First-principles data

TaMoSe$_2$Te$_2$ (P3m1), under biaxial strain of +0.8% in the (0001) plane | rev-vdW-DF2 | atomic volume: 24 Å3/atom
Tm$_6$RhCo (Pmc2$_1$) | DFT (PBE) | atomic volume: 25 Å3/atom
NaCl-type InP | PBE+D3(BJ) | atomic volume: 21 Å3/atom [experiment: InP (F-43m): volume = 25.27 Å³/atom (diffraction)]
GeZr$_4$O$_{10}$ (I4/mmm), external pressure of 16 GPa | r2SCAN+rVV10 | atomic volume: 10 Å3/atom